Simulation summary

Calculations on tetragonal Al2BiO6Y (space group I-42m) with PBE yield a volume of 10.7 Å3/atom.
With LDA, we obtain for orthorhombic Co3MoNb3Ru5 (space group Pmm2) (+1% axial strain in the [001] direction) a volume of 13.5 Å3/atom.
Calculations on L12 Pt3Mn (space group Pm-3m) (spins alternating (110) planes) with PBE yield a volume of 15.1 Å3/atom. In the lab, Pt3Mn (Pm-3m) shows a volume of 14.80 Å³/atom (diffraction).
Calculations on orthorhombic ordered Sc0.5In0.25Al0.25N (space group Cmmm) with PBEsol yield a volume of 10.8 Å3/atom.
Calculations on monoclinic CaCl4Mg (space group C2/m) (+1% axial strain in the [010] direction) with PET-OMAD-S+D3(BJ) (machine-learned potential) yield a volume of 23.4 Å3/atom.
With PBEsol, we obtain for Ni20B6Sn3 (space group Fm-3m) (+3% uniaxial strain along [111]) (remark: doubtful) a volume of 10.3 Å3/atom. When unstrained Ni20B6Sn3 (Fm-3m) is measured, the volume is 10.26 Å³/atom (diffraction).
With PBEsol, we obtain for zincblende zinc telluride (under biaxial strain of +2% in the (001) plane) a volume of 28.3 Å3/atom. Measurements on unstrained ZnTe (F-43m) find a volume of 28.22 Å³/atom (diffraction).
With PBEsol, we obtain for cubic STO (space group Pm-3m) a volume of 11.8 Å3/atom. In the lab, it shows a volume of 11.91 Å³/atom (diffraction).
Calculations on tetragonal calcium titanium oxide (space group P4mm) with PET-MAD-S 1.6 (machine-learned potential) (remark: doubtful: it relaxed to a cell whose proportions differ from the given one's by over 8%) yield a volume of 11.7 Å3/atom. Experimentally, CaTiO3 (Pnma) has a volume of 11.18 Å³/atom (diffraction).
With PBEsol, we obtain for monoclinic ordered Sn1.5Ge0.5SiN4 (space group Pm) a volume of 13.4 Å3/atom.
Calculations on hexagonal Co3Ge2SiTi3 (space group P-62m) (under biaxial strain of -1% in the (0001) plane) with PBEsol yield a volume of 12.9 Å3/atom.
Calculations on orthorhombic ordered Ga0.5Al0.5P0.5As0.5 (space group Pmm2) with PBEsol yield a volume of 21.5 Å3/atom.